Task: estimate the MS2 result for CaZn2 (Imma).
Answer: lattice constant a 4.503 Å, lattice constant b 7.277 Å and lattice constant c 7.434 Å
Experiment gives it a = 4.591, b = 7.337, c = 7.667 Å (on the paper's own axes).

Task: estimate the BLYP result for FeGa3 (P42/mnm).
Answer: longitudinal speed of sound 4.90 km/s, transverse speed of sound 2.89 km/s and Debye temperature 368 K
In experiments on it, the Debye temperature is 382 K (single crystal, calorimetric, T^3 term of heat capacity below 3 K).

Q: What does B3LYP give for Na2IrO3 (C2/m)?
A: The lattice constant a is 5.510 Å, the lattice constant b is 9.496 Å, the lattice constant c is 5.628 Å and the cell angle β is 109.44 degrees.
Experiment gives it a = 5.43, b = 9.4, c = 5.61 Å (single crystal, single-crystal XRD, on the paper's own axes).

Q: What does optB86b-vdW give for Si2ON2 (Cmc21)?
A: The volume is 12.0 Å³/atom.
In experiments on it, the volume is 11.76 Å³/atom (diffraction).

Task: estimate the HSE06, corrected for spin-orbit coupling result for Bi2CaMg2 (P-3m1).
Answer: formation energy -0.65 eV/atom

Q: What does vdW-DF-cx give for A15 Cr3Ga (Pm-3n)?
A: The formation energy is -0.06 eV/atom.
As measured, Cr3Ga (Pm-3n) has a formation enthalpy of -47.1 kJ/mol (give or take 0.019, by high-temperature direct synthesis calorimetry).

Q: What does r2SCAN+D4 give for α-Si3Ta5 (I4/mcm)?
A: The lattice constant a is 6.518 Å and the lattice constant c is 11.835 Å.
In experiments on it, a = 6.513 Å (T2, tetragonal).

Task: estimate the OFR2 result for C40 TaSi2 (P6422).
Answer: lattice constant a 4.768 Å and lattice constant c 6.553 Å
Experimentally, it has a = 4.773, c = 6.552 Å (CrSi2 type).